Calculated properties

Formula & Space group & Functional & Remark & E_form [eV per atom] & lab value \\
\hline
La4AsTe3 & No. 166 & PBEsol & - & -1.62 & - \\
Ti2N (dititanium nitride) & No. 162 & HSE06 & doubtful: it includes the strain energy of another functional's geometry & -1.35 & Ti2N (P42/mnm): formation enthalpy -397.4 kJ/mol (handbook value quoted as experimental) \\
Fe4Ni3Pt & No. 139 & MACE-MPA-0 (machine-learned potential) & - & -0.09 & - \\
CuIn3 & No. 11 & r2SCAN+SOC & doubtful: it includes the strain energy of another functional's geometry & 0.02 & - \\